[r2SCAN] ordered Mg0.75Cd0.25Te(110) surface (#215): surface energy = 0.36 J/m²
[G0W0@r2SCAN] Mg2Te3O8 (#15): theoretical G0W0 band gap = 5.62 eV
[r2SCAN] SrMg6In2(112) surface (#123): surface energy = 0.67 J/m²
[r2SCAN+rVV10] PmAg3Te3 (#148): formation energy = -0.66 eV/atom
[r2SCAN] Sc2HfN2 (R-3m): net spin moment = 0.00 Bohr magnetons per atom
[an estimate of Ce³⁺'s light (PBEsol ΔSCF and a learned potential's force constants)] SrYF5 (#15): estimated ΔE_Stokes(Ce³⁺) = 0.24 eV, predicted full width at half maximum of each of the two Ce³⁺ emission sub-bands at 300 K = 197 meV
[r2SCAN+rVV10] RbBa4Sb3O (#140): theoretical bandgap = 1.17 eV
[the study of doping limits (r2SCAN+rVV10, against HSE06's band edges)] chalcopyrite CuGaTe2 (I-42d): n-type doping limit (E_CBM − EF) = 0.765 eV, p-type pinning energy relative to the VBM = -0.41 eV